Calculated properties

PET-MAD-S 1.6+D3(BJ) (machine-learned potential) run on cubic SrTiO3 (Pm-3m) finished: average volume per atom = 11.8 Å3/atom [expt.: volume = 11.91 Å³/atom (diffraction)]
PET-OMAD-S (machine-learned potential) run on Pb2ZrSnO6 (P4mm, No. 99) finished: average volume per atom = 14.0 Å3/atom